DFT results

[DFT-r2SCAN] AlCu₃ (space group Pmmn): density of states within about 0.2 eV of the Fermi energy = 0.300 states/eV per atom, E − E(Pmmm) = -48.65 meV per atom
[DFT-PBE] ZrHfPb₂O₆ (space group P4/mmm) (remark: doubtful): conduction-band effective mass = 0.28 m0
[DFT-PBE] ZrRuS₄ (space group Cmmm), pressure: 2.5 GPa: density of states within about 0.2 eV of the Fermi energy = 0.592 states/eV per atom
[DFT-PBEsol] AlInN₂ (space group C2), in the GaAlN₂ lattice: conduction-band effective mass = 0.25 m0
[DFT-PBEsol] BiSbO₄ (space group P2₁/c), (001)-plane biaxial strain: -3%: lattice parameter along the a axis = 5.570 Å, lattice constant b = 8.323 Å, lattice parameter c = 7.898 Å, crystal density = 7.570 g/cm3, average nearest-neighbor distance ⟨dNN⟩ = 2.013 Å, shortest bond length from O to its first coordination sphere = 1.909 Å
[DFT-PBEsol] Hf2Zr3O10 (space group R-3m), at 4 GPa: volume = 10.6 A^3/atom
[PET-MAD-S 1.6 (machine-learned potential)] Mo₂WCrO₁₂ (space group Imm2) (remark: doubtful: it relaxed to a cell whose proportions differ from the given one's by over 8%; without LO-TO splitting): highest-frequency Γ mode without LO–TO splitting = 1039 cm^-1
[DFT-PBEsol] Zn₂MgO₃ (space group R3), (0001)-plane biaxial strain: +1.6%: volume = 12.0 A^3/atom
[PBEsol+U] MgNiTi2O6 (space group R3), +1% biaxial strain in the (0001) plane: largest single-site spin moment (m_max) = 1.745 μ_B
[DFT-r2SCAN] Ga₂YLuO₆ (space group Imm2): conduction-band effective mass = 0.43 m0
[MACE-MPA-0 (machine-learned potential)] AlNiCo (space group P3m1), (10-10)-plane biaxial strain: -1.5%: strain energy per atom = 4.840 meV per atom, mean in-plane stress (negative in compression) = -4.403 GPa
[DFT-PBE] beta-Si₃N₄, (0001)-plane biaxial strain: +0.75% (remark: without LO-TO splitting): highest-frequency Γ mode without LO–TO splitting = 1014 cm^-1; vs experimental value: unstrained Si3N4 (beta, P63/m): highest zone-centre phonon = 1045 cm⁻¹ (ceramic, 300 K, micro-Raman)